Simulation summary

GGA-PBEsol run on CuAu-type LiBi, under 2 GPa pressure finished: V/N = 22.0 Å^3/atom
PET-OMat-S (machine-learned potential) run on spinel cadmium aluminum sulfide finished: V/N = 19.9 Å^3/atom [expt.: CdAl2S4 (I-4): volume = 22.82 Å³/atom (diffraction)]
GGA-PBEsol run on lead nickel tungstate (space group Fm-3m), uniaxial strain ∥ [001]: -1% finished: V/N = 12.3 Å^3/atom
LDA run on Ge9Si (space group R3m), uniaxial strain ∥ [11-20]: -2% finished: V/N = 21.6 Å^3/atom
GGA-PBEsol run on lanthanum zinc titanate (space group R-3) finished: V/N = 12.1 Å^3/atom [expt.: La2ZnTiO6 (P21/c): volume = 12.33 Å³/atom (diffraction)]
PET-OMAD-S (machine-learned potential) run on monoclinic tungstic oxide (space group P2_1/c) finished: V/N = 13.8 Å^3/atom [expt.: volume = 13.24 Å³/atom (diffraction)]
GGA-PBE run on InBN2 (space group I-42d) finished: V/N = 9.8 Å^3/atom
EAM (force field) run on Cu3Al5 (space group Pm), uniaxial strain ∥ [100]: +1% finished: V/N = 15.1 Å^3/atom
GGA-PBEsol run on Y2GeMoS8 (space group I-4m2), -1% biaxial strain in the (001) plane finished: V/N = 23.9 Å^3/atom
rigid-ion Morse (force field) run on BaSrTiZrO6 (space group F-43m) finished: V/N = 13.4 Å^3/atom
RPBE run on μ-Nb7Co6 finished: V/N = 14.6 Å^3/atom
GGA-PBE run on TiTaNbCo9 (space group Amm2), uniaxial strain ∥ [001]: -3% finished: V/N = 11.7 Å^3/atom
PET-OMat-S (machine-learned potential) run on α-cesium tin tribromide finished: V/N = 41.1 Å^3/atom
revPBE run on InGa2Al2As5 (space group I-4m2) finished: V/N = 25.7 Å^3/atom
GGA-PBE run on SrHfNi2Sb4 (space group P4mm), at 2 GPa finished: V/N = 22.4 Å^3/atom
GGA-PBEsol run on RuFe3Si4 (space group R3), -1% biaxial strain in the (0001) plane finished: V/N = 11.1 Å^3/atom